First-principles data

PBE+U predicts that orthorhombic Gd$_2$Al$_3$Ge$_4$ (space group Cmce, orthorhombic) has a magnetic moment of 0.00 Bohr magnetons per atom. r2SCAN gives rhombohedral LiMoSe$_2$ (space group R$\bar{3}$m, rhombohedral) a computed band gap E$_g$ of 0.00 eV. PBE+U predicts that Sr3Fe2O5 (space group Immm) has a formation energy from the elements of -2.46 eV per atom. PBEsol predicts that trigonal Al$_4$PAs$_2$Sb (space group P3m1, trigonal) has a formation energy from the elements of -0.35 eV per atom. HSE06 gives a nanosheet of ordered GeS$_{0.5}$Se$_{0.5}$ an electron affinity (EA) of 3.14 eV. PET-MAD-S 1.6 (machine-learned potential) predicts that monoclinic Sn$_3$GeSi$_2$N$_8$ (space group Pm, monoclinic) (-3.6% isotropic strain within the (001) plane) has an energy difference ΔE with respect to the unstrained lattice of 22.19 meV atom⁻¹ and an average of the two in-plane principal stresses (tension taken as positive) of -7.832 GPa. Vashishta (force field) predicts that 2H-SiC (+1.5% biaxial (0001) strain at constant perpendicular cell length) (remark: without LO-TO splitting) has a top zone-centre optical mode of 972 cm-1. When unstrained SiC (3-layer polytype, F-43m) is measured, the highest zone-centre phonon is 795 cm⁻¹ (Raman). PBEsol predicts that orthorhombic HgInGaSe$_4$ (space group Aem2, orthorhombic) has a formation energy from the elements of -0.44 eV per atom.